{"formula": "cubic zirconium nitride", "observed": "volume 11.99 Å³/atom (diffraction)", "xc": "DFT-PBEsol", "volume [Å³/atom]": 11.8}